Simulation summary

scandium platinum silicide (ScPt₂Si₂) (P4/nmm), point defect Ta_Sc, 1 in 8 by r²SCAN-L (remark: doubtful: it includes the strain energy of another functional's geometry) → substitution energy 2.23 eV
calcium scandium boride (CaScB₄) (P6/mmm), point defect Lu_Sc, 1 in 4 by HSE06 → D(E) averaged from about 0.4 eV below to about 0.4 eV above E_F 0.163 states/eV per atom
tungsten oxide (WO₃) (P6₃cm), point defect N_O (next to 1 W), 1 in 18 by AM05 → total spin magnetic moment of the cell 1 Bohr magnetons, highest spin moment of any atom 0.670 Bohr magnetons
ordered GaSe₀.₃₇₅S₀.₆₂₅ (P1), point defect Cl_Se (site 1 of 3), 1 in 6 by RS-DDH → calculated widest band gap in the vicinity of the Fermi level 0.868 eV
palladium arsenide (Pd₃As₂) (Ibam) by PBEsol → bulk modulus K 149 GPa
Ru4IrNiAl6 (P4mm), neutral Al vacancy (site 1 of 6), 48-atom cell by PBEsol → D(E) averaged from about 0.4 eV below to about 0.4 eV above E_F 0.616 states/eV per atom
Pb₅SnS₃Se₃ (Pmm2), point defect Cl_S (site 1 of 3), 1 in 12 by r²SCAN → lattice parameter a 4.287 Å, b-axis lattice constant 6.089 Å, unit-cell parameter c 12.85 Å, mean dopant-site bond length (CN = 6) 3.157 Å, volumetric strain based on volume per atom 0.248 %
Hf2CN (P4/nmm), (100) surface, 6.4 Å film by r²SCAN+SOC (remark: doubtful: it includes the strain energy of another functional's geometry) → γ_surf 3.50 J m⁻²
HCoO₂ (R-3m) by HSE06 → calculated E_g 4.05 eV
AuAsO₄ (I-4), (100) face, 9.0 Å film by PBEsol → γ_surf 0.33 J m⁻²
niobium rhodium arsenide (Nb₄Rh₅As₅) (C2), point defect Pt_Rh (7-fold site), 1 in 10 by r²SCAN → lattice parameter a 13.18 Å, b-axis lattice constant 5.973 Å, unit-cell parameter c 9.322 Å, mean dopant-site bond length (CN = 7) 2.584 Å, volumetric strain based on volume per atom 0.490 %
gallium sulfide (GaS) (Cm) by rVV10 → calculated E_g 1.12 eV [experimental value: GaS (P63/mmc): band gap 2.5 eV]
Ca-Y-Zn compound CaYZn₄ (Immm), (100) face, 6.6 Å film by r²SCAN → nearest-neighbor distance averaged over all atoms 2.681 Å, height difference between the highest and lowest nuclei in the film 4.964 Å, shortest interatomic distance 2.465 Å
Ti-Pt-Al compound Ti₂PtAl₃ (P6₃/mmc), (10-10) face, 4.5 Å film by r²SCAN → workfunction 4.15 eV
Mg-Sc-Au compound MgScAu₂ (Fm-3m) by r²SCAN → formation energy from the elements -0.79 eV/atom
Y-Ag-Al compound YAgAl (P3m1), point defect Mg_Ag, 1 in 18 by r²SCAN → D(E) averaged from about 0.4 eV below to about 0.4 eV above E_F 0.513 states/eV per atom
Zr-Pd-In compound Zr₆PdIn (I4/mmm), (100) face, 8.8 Å film by PET-OMat-S (machine-learned potential) → γ_surf 1.36 J m⁻²
strontium tantalum titanium oxide (Sr₃Ta₂TiO₉) (P-3m1), neutral point defect Ti_Sr (site 2 of 2), 45-atom cell by LDA → D(E) averaged from about 0.4 eV below to about 0.4 eV above E_F 0.273 states/eV per atom
strontium niobium oxide (Sr₂Nb₂O₇) (C2/m) by PBEsol → mean atomic volume 17.6 Å³/atom [experimental value: Sr2Nb2O7 (Cmc21): volume 13.58 Å³/atom (diffraction)]
Sc-Ir-Ni-Pt compound Sc₂IrNiPt₂ (C2/m) by r²SCAN → average nearest-neighbor distance around Ni (CN = 6) 2.503 Å, average nearest-neighbor distance around Pt (CN = 6) 2.599 Å
Al₃N₂P (Cm), point defect Ge_Al (site 5 of 6), 1 in 36 by MACE-MPA-0 (machine-learned potential) → substitution energy 2.11 eV
Ti-Pt-Au-Cu compound TiPtAuCu (I-4m2) by WC (remark: doubtful: it includes the strain energy of another functional's geometry) → formation energy from the elements -0.50 eV/atom
Hf2MoGe2 (P4/mbm) by PBEsol → D(E) averaged from about 0.4 eV below to about 0.4 eV above E_F 0.342 states/eV per atom
Fe3Al (P63/mmc), (0001) surface, 10.3 Å film by MGGAC → workfunction 4.94 eV
CaMoSiO₅ (C2/c), point defect Bi_Si, 1 in 4 by r²SCAN+D3(BJ)-ATM → total spin magnetic moment of the cell 7 Bohr magnetons, highest spin moment of any atom 1.111 Bohr magnetons
Ta-Mn-Ru compound TaMn₄Ru (F-43m), point defect Ni_Ru, 1 in 4 by TPSS (remark: doubtful: the average over energy may be far from the value at the Fermi level itself, and can even change the other way) → D(E) averaged from about 0.4 eV below to about 0.4 eV above E_F 1.257 states/eV per atom
Eu2Mg4SiGe3 (Amm2) by PBEsol → D(E) averaged from about 0.4 eV below to about 0.4 eV above E_F 1.314 states/eV per atom, electron spin polarization in an energy window around E_F 71.89 %, highest spin moment of any atom 6.557 Bohr magnetons, formation energy referenced to the I4/mmm phases of EuMg₂Ge₂ and EuMg₂Si₂ 1.538 meV atom⁻¹
scheelite LiYF₄, (001) face, 5.3 Å film by r²SCAN+SOC → ionisation energy 9.19 eV
LiBi (P4/mmm), (110) surface, 16.5 Å film by vdW-DF-C09 (remark: doubtful) → γ_surf 0.57 J m⁻²
Y-Ru-Ni compound Y₃Ru₂Ni (P4/mmm), neutral point defect Ru_Y (8-fold site), 24-atom cell, from the pure elements by r²SCAN (remark: doubtful: a label or description may not fit the structure that was computed) → E_form 2.13 eV
Zn2Cr3GaSe8 (R-3m), neutral Ga interstitial, 28-atom cell by PBEsol (remark: not the ground state; doubtful: the moment doesn't fit the electron count, so bands are partly filled on this k-mesh) → total spin magnetic moment of the cell 16.76 Bohr magnetons, highest spin moment of any atom 2.755 Bohr magnetons
Be-Mo compound Be₁₂Mo (I4/mmm), neutral point defect V_Mo, 52-atom cell by HSE06 → D(E) averaged from about 0.4 eV below to about 0.4 eV above E_F 0.136 states/eV per atom